DFT results

L12 AuAg3
functional: PBE
volume: 17.8 Å³ per atom

cubic SbNa3
functional: PBE
volume: 26.6 Å³ per atom
experiment: SbNa3 (P63/mmc): volume = 29.48 Å³/atom (diffraction)

CdAs2 [I4122]
functional: r2SCAN
volume: 25.4 Å³ per atom

tungsten(IV) sulfide (WS2) [No. 194]
functional: optB88-vdW
volume: 18.4 Å³ per atom
experiment: volume = 17.68 Å³/atom (diffraction)

YScTa2O8 [P2]
functional: SevenNet-0+D3(BJ) (machine-learned potential)
volume: 12.3 Å³ per atom

Al3GaSb2As2 [No. 35]
functional: r2SCAN
volume: 26.0 Å³ per atom

MgCdAlIn3S8 [No. 160]
functional: PBE
volume: 22.5 Å³ per atom

FeCo2Ni2 [No. 139]
functional: PBE
volume: 11.1 Å³ per atom

IrPt [No. 166]
functional: PET-MAD-S 1.6 (machine-learned potential)
volume: 14.8 Å³ per atom

Cd2HgSeTe2 [No. 44]
functional: rev-vdW-DF2
volume: 34.2 Å³ per atom

Al2CS [No. 166]
functional: PBE
volume: 12.2 Å³ per atom

In3GaTe2Se2 [No. 8]
functional: PBE+D3(BJ)
volume: 31.0 Å³ per atom

zincblende zinc monosulfide
functional: LDA
volume: 18.7 Å³ per atom
experiment: volume = 19.78 Å³/atom (diffraction)

Zn3CdTe4 [No. 221]
functional: r2SCAN
volume: 24.8 Å³ per atom

coloradoite (mercury(II) telluride)
functional: PBEsol
volume: 34.6 Å³ per atom
experiment: volume = 33.70 Å³/atom (diffraction)

CdMgSe2 [No. 26]
functional: PBEsol
volume: 27.2 Å³ per atom